First-principles data

- niobium carbide (Nb8C5) (space group R-3m, rhombohedral): SevenNet-l3i5 (machine-learned potential) heat of formation -0.51 eV/atom
- SnReSSe3 (space group P3m1, trigonal): DFT (LDA) electronic density of states near the Fermi level (within about 0.2 eV) 0.579 states/eV per atom
- ZnCr2O4 (zinc chromite) (space group I4_1/amd, tetragonal): PET-OMat-S+D3(BJ) (machine-learned potential) (remark: doubtful) bulk elastic modulus 176 GPa; vs experimental value: ZnCr2O4 (spinel, Fd-3m): bulk modulus 183.1 GPa
- GaGeSbTe4 (space group I-4m2): DFT (LDA) mean atomic volume 28.3 A^3/atom
- BiTeI, sheet: HSE03 theoretical min. direct gap 2.363 eV
- VBr3 (vanadium(III) bromide), 2D slab, in-plane strain: +1.5%, biaxial: DFT-HSE06 net magnetization 0.50 μB/atom
- CoAuCuIn intermetallic (space group F-43m, cubic), (110)-plane biaxial strain: -2.4%: DFT (LDA) electronic density of states near the Fermi level (within about 0.2 eV) 0.659 states/eV per atom, average band velocity magnitude at EF 4.629 10⁵ m/s, spin polarisation in the vicinity of the Fermi level -14.50 %, max. atomic spin moment ms 0.309 μ_B, strain energy Es 16.77 meV atom⁻¹
- TiCo2Al intermetallic (space group P4/mmm, tetragonal): DFT-PBE heat of formation -0.55 eV/atom; vs experimental value: TiCo2Al (Fm-3m): formation enthalpy -220 kJ/mol (powder, 298 K, high-temperature direct synthesis calorimetry)
- tin tungsten oxide (SnWO5) (space group Pmn2_1, orthorhombic): DFT-PBE (remark: doubtful: it includes the strain energy of another functional's geometry) heat of formation -1.71 eV/atom
- tungsten vanadium sulfide (WVS4) (space group P-6m2, hexagonal): r2SCAN+rVV10 heat of formation -1.04 eV/atom
- indium telluride (In6Te7) (space group P2_1/m, monoclinic), under 2 GPa: MACE-MPA-0 (machine-learned potential) mean atomic volume 30.2 A^3/atom
- ordered Sc0.75Al0.25N (space group P-43m, cubic), -1.5% [110] uniaxial strain: GW (G0W0 from PBE) theoretical min. direct gap 3.484 eV
- MnRh2Lu intermetallic (space group Fm-3m, cubic): r2SCAN+rVV10 net magnetization 1.14 μB/atom
- zirconium tin sulfide (ZrSnS4), 2D slab: DFT-HSE06 conduction band minimum below the vacuum level 5.99 eV
- manganese tin oxide (Mn3SnO) (space group P-4m2, tetragonal): PBE+U electronic density of states near the Fermi level (within about 0.4 eV) 0.212 states/eV per atom, max. atomic spin moment ms 4.305 μ_B
- Li2PbNAs (space group P4/mmm, tetragonal): PBE+D3(BJ) electronic density of states near the Fermi level (within about 0.2 eV) 0.514 states/eV per atom
- RhPt intermetallic (space group R-3m, rhombohedral): DFT-PBE electronic density of states near the Fermi level (within about 0.2 eV) 1.763 states/eV per atom, average band velocity magnitude at EF 4.082 10⁵ m/s
- wurtzite ZnO (space group P63mc), +3% biaxial strain in the (11-20) plane: DFT-PBE a 3.338 Å, unit-cell parameter c 5.465 Å, density 5.286 g/cm^3, mean nearest-neighbor separation 2.021 Å, shortest bond length from Zn to its first coordination sphere 2.021 Å, longest Zn–neighbour distance in the first coordination sphere 2.038 Å; vs experimental value: unstrained ZnO (P63mc): a = 3.25, c = 5.206 Å; unstrained ZnO (hexagonal (6mm), P63mc): density 5.68 g/cm³ (single crystal)
- B3P2As (space group I-4m2, tetragonal): HSE06@PBE theoretical min. direct gap 1.837 eV
- NaSbTe2 (space group R-3m), +2.4% uniaxial strain along [0001]: DFT-PBEsol strain averaged over the two transverse directions -0.581 %
- LuHgSn intermetallic (space group F-43m, cubic): DFT-PBE mean atomic volume 27.5 A^3/atom
- rutile TiO2 (space group P42/mnm), +2.4% biaxial strain in the (100) plane: GFN1-xTB (tight binding) theoretical band gap 1.39 eV; vs experimental value: unstrained TiO2 (rutile, P42/mnm): band gap 3.0 eV (bulk)
- cobalt tantalum germanide (Co2TaGe2) (space group Pbcm, orthorhombic): DFT-PBE heat of formation -0.22 eV/atom
- chromium platinum telluride (CrPtTe4) (space group P2/m, monoclinic), under 2 GPa: DFT-r2SCAN electronic density of states near the Fermi level (within about 0.2 eV) 0.322 states/eV per atom, spin polarisation in the vicinity of the Fermi level 5.46 %, max. atomic spin moment ms 3.052 μ_B
- Pb4SSe2Te (space group C2/m): LDA (VWN) theoretical min. direct gap 0.301 eV
- ordered Ge1.5Si1.5N4 (space group Cc, monoclinic), (100)-plane biaxial strain: -1.5%: PET-OMAD-S (machine-learned potential) mean atomic volume 11.2 A^3/atom
- ZrW3Si4 (space group Pmm2), +1% uniaxial strain along [010], other dimensions held: PET-OMAD-S (machine-learned potential) strain energy Es 1.781 meV atom⁻¹, longitudinal stress in uniaxial tension (+) or compression (−) 3.272 GPa
- HfTi3C2N2 (space group Pmm2): GFN1-xTB (tight binding) (remark: without LO-TO splitting) highest-frequency Γ mode without LO–TO splitting 575 cm^-1
- indium aluminum antimonide (InAl2Sb3) (space group P3m1, trigonal): GW (G0W0 from LDA) theoretical band gap 1.11 eV
- WGe2 (space group I4/mmm), at 1.5 GPa: PET-MAD-S 1.6 (machine-learned potential) (remark: without LO-TO splitting) highest-frequency Γ mode without LO–TO splitting 268 cm^-1
- tetragonal barium peroxide: DFT-r2SCAN electron band mass 0.55 m_e
- EuPdCdCu (space group F-43m): DFT-PBEsol net magnetization 1.71 μB/atom